Computed values

| formula | symmetry | case | measured | theory | average volume per atom [Å^3/atom] |
|---|---|---|---|---|---|
| HgTe (mercury telluride) | #194 | - | HgTe (F-43m): volume 33.85 Å³/atom (diffraction) | PET-OMat-S (machine-learned potential) | 36 |
| Pb3Ba | #166 | (0001) plane strained biaxially by -2.25% | - | PET-OMAD-S (machine-learned potential) | 32 |
| TiHf3N4 | #221 | uniaxially strained by +1.5% along [111] | - | DFT (PBE) | 11 |
| Ni3Ti-type Pt3Hf | - | - | volume 15.83 Å³/atom (diffraction) | DFT (PBEsol) | 16 |
| RbH8InN4 | #85 | (001) plane strained biaxially by -1.5% | - | DFT (PBEsol) | 11 |
| double perovskite MoNiBa2O6 | - | - | volume 13.03 Å³/atom (diffraction) | SevenNet-0 (machine-learned potential) | 14 |
| PbZrO3 (lead zirconate) | #99 | - | PbZrO3 (Pbam): volume 14.25 Å³/atom (300 K, diffraction) | DFT (r2SCAN) | 15 |
| InTe (indium monotelluride) | #225 | uniaxially strained by -3% along [001] | unstrained InTe (Fm-3m): volume 29.22 Å³/atom (diffraction) | PET-OMat-S (machine-learned potential) | 31 |
| GaLaBaO4 | #107 | - | GaLaBaO4 (P212121): volume 15.42 Å³/atom (diffraction) | MACE-MPA-0+D3(BJ) (machine-learned potential) | 14 |
| InCa | #221 | - | - | DFT (r2SCAN) | 28 |
| GeSi3O8 | #143 | - | - | SevenNet-0+D3(BJ) (machine-learned potential) | 16 |
| ZrTiO4 (zirconium titanate) | #119 | (001) plane strained biaxially by -1.6% | - | rigid-ion Morse (force field) | 13 |
| Na2CoGaO4 | P-3m1 | at 20 GPa | - | MACE-MPA-0 (machine-learned potential) | 9 |
| ZrTaCN | #160 | - | - | PET-OMat-S (machine-learned potential) | 12 |
| NbTa3O10 | #6 | (001) plane strained biaxially by -2.4% | - | PET-OMAD-S (machine-learned potential) | 14 |
| CuAuIn | #74 | - | - | DFT-LDA | 17 |
| half-Heusler NiMnSb | F-43m | at 20 GPa | NiMnSb (F-43m) at ambient pressure: volume 17.29 Å³/atom (diffraction) | DFT (PBEsol) | 15 |
| Cr2NbHf2N5 | #160 | - | - | DFT-LDA | 10 |
| WMoN2 | P-3m1 | +0.8% biaxial strain in the (0001) plane | - | DFT (PBE) | 10 |
| Ti2Hf2CN3 | #8 | - | - | DFT (PBE) | 11 |
| Ge3SiO8 | #65 | - | - | CHGNet 0.3.0 (machine-learned potential) | 9 |
| Ga6SbAs5 | #156 | - | - | MS2 | 24 |
| matlockite-type CaFI | #129 | - | - | DFT (PBE) | 27 |
| AlIn2YO6 | #146 | uniaxially strained by -0.8% along [0001] | - | DFT (PBEsol) | 12 |
| Na3ScF2Br4 | I4/mmm | - | - | PET-MAD-S 1.6 (machine-learned potential) | 35 |
| Ni4GeSi | P-6m2 | - | - | DFT (PBEsol) | 11 |
| ScMgSe2I | #119 | pressurized to 6 GPa | - | DFT-LDA | 25 |
| WSnSe4 | #10 | pressurized to 2 GPa | - | rev-vdW-DF2 | 23 |
| TiSiC2 | #156 | (0001) plane strained biaxially by +2.4% | - | RPBE | 12 |
| NiReP | #62 | - | - | DFT (PBE) | 12 |
| TiZrN2 | #164 | - | - | DFT (PBEsol) | 11 |
| InAl4N5 | #166 | - | - | DFT (r2SCAN) | 9 |